BaNiO5Y2 (Immm, #71), at a temperature of 300 K by r2SCAN+U -> lattice thermal conductivity κ_L 3.3 W m⁻¹ K⁻¹, isotope-pure lattice thermal conductivity (LTC) 3.3 W m⁻¹ K⁻¹, lattice thermal conductivity including grain-boundary scattering (100 nm grains) 2.8 W m⁻¹ K⁻¹, phononic thermal diffusivity 1.3 mm²/s, C_V per unit volume 2.53 MJ/(m³ K), heat-capacity-weighted relative anharmonic linewidth (% of phonon frequency) 4.5
BaCuS3Y (Cmcm, #63), at a temperature of 300 K by r2SCAN -> lattice thermal conductivity κ_L 2.5 W m⁻¹ K⁻¹, isotope-pure lattice thermal conductivity (LTC) 2.6 W m⁻¹ K⁻¹, lattice thermal conductivity including grain-boundary scattering (100 nm grains) 1.9 W m⁻¹ K⁻¹, phononic thermal diffusivity 1.5 mm²/s, C_V per unit volume 1.67 MJ/(m³ K), heat-capacity-weighted relative anharmonic linewidth (% of phonon frequency) 2.2
PtP2 (Pnnm), at 600 K by r2SCAN -> lattice thermal conductivity κ_L 35 W m⁻¹ K⁻¹, isotope-pure lattice thermal conductivity (LTC) 35 W m⁻¹ K⁻¹, lattice thermal conductivity including grain-boundary scattering (100 nm grains) 16 W m⁻¹ K⁻¹, phononic thermal diffusivity 14 mm²/s, C_V per unit volume 2.45 MJ/(m³ K), heat-capacity-weighted relative anharmonic linewidth (% of phonon frequency) 0.44
Al2La4O9 (P21/c, #14), at a temperature of 300 K by r2SCAN -> lattice thermal conductivity κ_L 2.2 W m⁻¹ K⁻¹, isotope-pure lattice thermal conductivity (LTC) 2.2 W m⁻¹ K⁻¹, lattice thermal conductivity including grain-boundary scattering (100 nm grains) 1.6 W m⁻¹ K⁻¹, phononic thermal diffusivity 1.1 mm²/s, C_V per unit volume 2.05 MJ/(m³ K), heat-capacity-weighted relative anharmonic linewidth (% of phonon frequency) 3.2
AlGaMgS4 (I-4, #82), at a temperature of 600 K by r2SCAN -> lattice thermal conductivity κ_L 5.4 W m⁻¹ K⁻¹, isotope-pure lattice thermal conductivity (LTC) 5.4 W m⁻¹ K⁻¹, lattice thermal conductivity including grain-boundary scattering (100 nm grains) 3.4 W m⁻¹ K⁻¹, phononic thermal diffusivity 3.0 mm²/s, C_V per unit volume 1.80 MJ/(m³ K), heat-capacity-weighted relative anharmonic linewidth (% of phonon frequency) 1.8
La2O4Sr (Pnma, #62), at a temperature of 300 K by r2SCAN -> a-axis lattice thermal conductivity 1.3 W m⁻¹ K⁻¹, phonon thermal conductivity along b 2.5 W m⁻¹ K⁻¹, c-axis phonon thermal conductivity k_ph 1.2 W m⁻¹ K⁻¹
GeS2Se2Sr2 (Ama2, #40), at a temperature of 600 K by r2SCAN+rVV10 -> a-axis lattice thermal conductivity 0.65 W m⁻¹ K⁻¹, phonon thermal conductivity along b 0.60 W m⁻¹ K⁻¹, c-axis phonon thermal conductivity k_ph 0.65 W m⁻¹ K⁻¹
AgOPTh (P4/nmm, #129), at a temperature of 600 K by r2SCAN (remark: These force constants put the top of the spectrum at 499 cm⁻¹, where frozen waves give 563, so the fit is doubtful) -> a-axis lattice thermal conductivity 3.5 W m⁻¹ K⁻¹, phonon thermal conductivity along b 3.5 W m⁻¹ K⁻¹, c-axis phonon thermal conductivity k_ph 0.99 W m⁻¹ K⁻¹
HfMoO6Ta (P-31c, #163), at a temperature of 300 K by r2SCAN+U -> a-axis lattice thermal conductivity 13 W m⁻¹ K⁻¹, phonon thermal conductivity along b 13 W m⁻¹ K⁻¹, c-axis phonon thermal conductivity k_ph 9.2 W m⁻¹ K⁻¹
CrMoS4 (P-6m2, #187), at a temperature of 300 K by r2SCAN+rVV10 -> lattice thermal conductivity κ_L 53 W m⁻¹ K⁻¹, isotope-pure lattice thermal conductivity (LTC) 58 W m⁻¹ K⁻¹, lattice thermal conductivity including grain-boundary scattering (100 nm grains) 24 W m⁻¹ K⁻¹, phononic thermal diffusivity 27 mm²/s, C_V per unit volume 1.98 MJ/(m³ K), heat-capacity-weighted relative anharmonic linewidth (% of phonon frequency) 0.28
AlInO3 (Pnma, #62), at a temperature of 600 K by r2SCAN -> lattice thermal conductivity κ_L 3.6 W m⁻¹ K⁻¹, isotope-pure lattice thermal conductivity (LTC) 3.6 W m⁻¹ K⁻¹, lattice thermal conductivity including grain-boundary scattering (100 nm grains) 3.0 W m⁻¹ K⁻¹, phononic thermal diffusivity 0.93 mm²/s, C_V per unit volume 3.87 MJ/(m³ K), heat-capacity-weighted relative anharmonic linewidth (% of phonon frequency) 4.4
Al2O6W (P-31m, #162), at a temperature of 600 K by r2SCAN -> a-axis lattice thermal conductivity 9.2 W m⁻¹ K⁻¹, phonon thermal conductivity along b 9.2 W m⁻¹ K⁻¹, c-axis phonon thermal conductivity k_ph 11 W m⁻¹ K⁻¹
kagome iron germanide, at a temperature of 600 K by r2SCAN (remark: metallic, and in good metals electrons carry most of the heat; the lattice part leaves out scattering by electrons, so may be too high) -> lattice thermal conductivity κ_L 4.2 W m⁻¹ K⁻¹, isotope-pure lattice thermal conductivity (LTC) 4.3 W m⁻¹ K⁻¹, lattice thermal conductivity including grain-boundary scattering (100 nm grains) 3.5 W m⁻¹ K⁻¹, phononic thermal diffusivity 1.5 mm²/s, C_V per unit volume 2.77 MJ/(m³ K), heat-capacity-weighted relative anharmonic linewidth (% of phonon frequency) 2.8
CuFeO5P (Pnma, #62), at a temperature of 600 K by r2SCAN+U -> a-axis lattice thermal conductivity 1.8 W m⁻¹ K⁻¹, phonon thermal conductivity along b 3.4 W m⁻¹ K⁻¹, c-axis phonon thermal conductivity k_ph 2.8 W m⁻¹ K⁻¹
Cr4CuGaSe8 (F-43m, #216), at a temperature of 300 K by r2SCAN -> lattice thermal conductivity κ_L 10 W m⁻¹ K⁻¹, isotope-pure lattice thermal conductivity (LTC) 10 W m⁻¹ K⁻¹, lattice thermal conductivity including grain-boundary scattering (100 nm grains) 4.8 W m⁻¹ K⁻¹, phononic thermal diffusivity 5.4 mm²/s, C_V per unit volume 1.87 MJ/(m³ K), heat-capacity-weighted relative anharmonic linewidth (% of phonon frequency) 0.78
O4Se3Sm4 (Amm2, #38), at a temperature of 600 K by r2SCAN -> a-axis lattice thermal conductivity 2.9 W m⁻¹ K⁻¹, phonon thermal conductivity along b 3.5 W m⁻¹ K⁻¹, c-axis phonon thermal conductivity k_ph 1.4 W m⁻¹ K⁻¹
manganese phosphorus triselenide (R-3, #148), at a temperature of 300 K by r2SCAN+rVV10 -> lattice thermal conductivity κ_L 3.1 W m⁻¹ K⁻¹, isotope-pure lattice thermal conductivity (LTC) 3.1 W m⁻¹ K⁻¹, lattice thermal conductivity including grain-boundary scattering (100 nm grains) 2.1 W m⁻¹ K⁻¹, phononic thermal diffusivity 1.9 mm²/s, C_V per unit volume 1.62 MJ/(m³ K), heat-capacity-weighted relative anharmonic linewidth (% of phonon frequency) 1.7 [expt.: thermal conductivity 7 W/(m K) (single crystal, in the basal plane, 295 K, steady-state heater and two thermocouples)]
O6PdSrTe (P312, #149), at a temperature of 300 K by r2SCAN -> lattice thermal conductivity κ_L 9.9 W m⁻¹ K⁻¹, isotope-pure lattice thermal conductivity (LTC) 10 W m⁻¹ K⁻¹, lattice thermal conductivity including grain-boundary scattering (100 nm grains) 6.7 W m⁻¹ K⁻¹, phononic thermal diffusivity 4.5 mm²/s, C_V per unit volume 2.18 MJ/(m³ K), heat-capacity-weighted relative anharmonic linewidth (% of phonon frequency) 0.75
MgSiTeO6 (P-31c), at 300 K by r2SCAN -> lattice thermal conductivity κ_L 16 W m⁻¹ K⁻¹, isotope-pure lattice thermal conductivity (LTC) 16 W m⁻¹ K⁻¹, lattice thermal conductivity including grain-boundary scattering (100 nm grains) 9.2 W m⁻¹ K⁻¹, phononic thermal diffusivity 6.0 mm²/s, C_V per unit volume 2.67 MJ/(m³ K), heat-capacity-weighted relative anharmonic linewidth (% of phonon frequency) 0.94
InSbSe4 (P2/m, #10), at a temperature of 600 K by r2SCAN+rVV10 -> a-axis lattice thermal conductivity 0.52 W m⁻¹ K⁻¹, phonon thermal conductivity along b 3.2 W m⁻¹ K⁻¹, c-axis phonon thermal conductivity k_ph 2.8 W m⁻¹ K⁻¹
In2S3SeZn (P1, #1), at a temperature of 300 K by r2SCAN+rVV10 -> a-axis lattice thermal conductivity 6.0 W m⁻¹ K⁻¹, phonon thermal conductivity along b 6.0 W m⁻¹ K⁻¹, c-axis phonon thermal conductivity k_ph 7.1 W m⁻¹ K⁻¹
Fe2O12S4Sr (P2/m, #10), at a temperature of 600 K by r2SCAN+U -> a-axis lattice thermal conductivity 1.5 W m⁻¹ K⁻¹, phonon thermal conductivity along b 2.4 W m⁻¹ K⁻¹, c-axis phonon thermal conductivity k_ph 1.4 W m⁻¹ K⁻¹
europium oxyfluoride (R-3m, #166), at a temperature of 300 K by r2SCAN -> lattice thermal conductivity κ_L 8.3 W m⁻¹ K⁻¹, isotope-pure lattice thermal conductivity (LTC) 8.4 W m⁻¹ K⁻¹, lattice thermal conductivity including grain-boundary scattering (100 nm grains) 5.4 W m⁻¹ K⁻¹, phononic thermal diffusivity 3.3 mm²/s, C_V per unit volume 2.54 MJ/(m³ K), heat-capacity-weighted relative anharmonic linewidth (% of phonon frequency) 2.1
Ba2Ga2MgP4 (C2/m, #12), at a temperature of 300 K by r2SCAN -> lattice thermal conductivity κ_L 1.8 W m⁻¹ K⁻¹, isotope-pure lattice thermal conductivity (LTC) 1.8 W m⁻¹ K⁻¹, lattice thermal conductivity including grain-boundary scattering (100 nm grains) 1.3 W m⁻¹ K⁻¹, phononic thermal diffusivity 1.1 mm²/s, C_V per unit volume 1.62 MJ/(m³ K), heat-capacity-weighted relative anharmonic linewidth (% of phonon frequency) 4.3